## TaCO4 (P42/mnm)
r2SCAN results
enthalpy of formation: -2.3 eV/atom

## simple cubic tin, non-spin-polarized
r2SCAN results
volume per atom: 29 Å3/atom
experimental value: Sn (I41/amd): volume = 27.06 Å³/atom (298 K, diffraction)

## Cr$_7$Ge (C2/m, no. 12)
r2SCAN results
enthalpy of formation: 0.0 eV/atom

## C$_3$Cr$_2$GaTi$_2$ (P6$_3$/mmc, no. 194), (10$\bar{1}$0) facet
r2SCAN results
specific surface energy: 2.0 J/m2

## NO$_4$Zr (P2$_1$, no. 4)
r2SCAN+rVV10 results
volume per atom: 12 Å3/atom

## Ni$_2$O$_5$Zn$_2$ (Cm, no. 8)
r2SCAN+U results
E$_{hull}$ (compound itself excluded from the hull): 56 meV per atom
density of states at the Fermi level: 0.11 per eV per atom

## CuV (Cmmm, no. 65)
r2SCAN results
volume per atom: 12 Å3/atom

## FeNb11O12 (I4/mmm), double counting: fixed, bands: r2scan, kelvin: 600
r2SCAN+DMFT at 600 K with a fixed double counting results
magnetic-ion character at the poorer band edge in DMFT, set to 0 if gapless or if a wide band determines the gap: 0.00 %